Calculated properties

Within PET-OMat-S+D3(BJ) (machine-learned potential), ordered Hf₀.₅Zr₀.₅S₂ in P-3m1, no. 164 (uniaxial [1-100] strain of -2.4%) is found to have a strain energy of 4.859 meV per atom and a uniaxial stress (+ tensile, − compressive) of -3.097 GPa.
A 2D form of TiZrPt₂S₈ was studied in LAK, where its ionisation energy equals 6.4 eV.
NiCrSe₂ in P-3m1, no. 164 was studied in DFT-PBE, where its net magnetization equals 0.5 μ_B/atom.
Within DFT-PBE, wurtzite zinc sulfide (starting from the wurtzite structure) is found to have an atomic volume of 20 Å³ per atom. Experimentally, it has a volume of 19.81 Å³/atom (diffraction).
RhMnSi in Pnma, no. 62 was studied in DFT-PBEsol, where its atomic volume equals 13 Å³ per atom.
SnCN₂ in R-3m, no. 166 was studied in GW (G0W0 from PBE), where its calculated band-gap energy equals 0.9 eV.
GaIn₃PSb₂As in Pmm2, no. 25 (uniaxial [001] strain of -1%) was studied in PET-OMat-S (machine-learned potential) (remark: without LO-TO splitting), where its highest phonon wavenumber at q = 0 (without LO–TO splitting) equals 285 1/cm.
Within DFT (LDA), cubic perovskite lead metastannate (remark: doubtful: it includes the strain energy of another functional's geometry) is found to have an enthalpy of formation of -1.6 eV per atom.